Computed values

Q: What does PBEsol give for HfO2 (hafnia) in No. 31 ([100]–[010] shear strain: +3.38%) (remark: without LO-TO splitting)?
A: The highest-frequency Γ mode without LO–TO splitting is 682 1/cm.
Experimentally, unstrained HfO2 (monoclinic, P21/c) has a highest zone-centre phonon of 774 cm⁻¹ (highest Raman-active mode, Raman spectroscopy).

Q: What does HSE06 give for AuTa in No. 129 (remark: without LO-TO splitting)?
A: The highest-frequency Γ mode without LO–TO splitting is 146 1/cm.

Q: What does r²SCAN give for M-yttrium tantalate (at p = 3 GPa) (remark: without LO-TO splitting)?
A: The highest-frequency Γ mode without LO–TO splitting is 829 1/cm.
Experimentally, YTaO4 (C2/c) at ambient pressure has a highest zone-centre phonon of 825 cm⁻¹ (powder, Raman at room temperature).

Q: What does PBEsol give for As2SSc3 in No. 71 (at p = 10 GPa) (remark: without LO-TO splitting)?
A: The highest-frequency Γ mode without LO–TO splitting is 346 1/cm.

Q: What does PET-OMat-S (machine-learned potential) give for CdNiRhSc in No. 216 (remark: without LO-TO splitting)?
A: The highest-frequency Γ mode without LO–TO splitting is 214 1/cm.

Task: estimate the HSE06 result for η-Ti3N2 in R-3m (at 20 GPa) (remark: without LO-TO splitting).
Answer: highest-frequency Γ mode without LO–TO splitting 642 1/cm

Task: estimate the r²SCAN result for AgAuBeGeS4 in No. 82 (remark: without LO-TO splitting).
Answer: highest-frequency Γ mode without LO–TO splitting 547 1/cm

Task: estimate the PBEsol result for CdPb3Sn2S6 in Pm (at 3 GPa) (remark: without LO-TO splitting).
Answer: highest-frequency Γ mode without LO–TO splitting 257 1/cm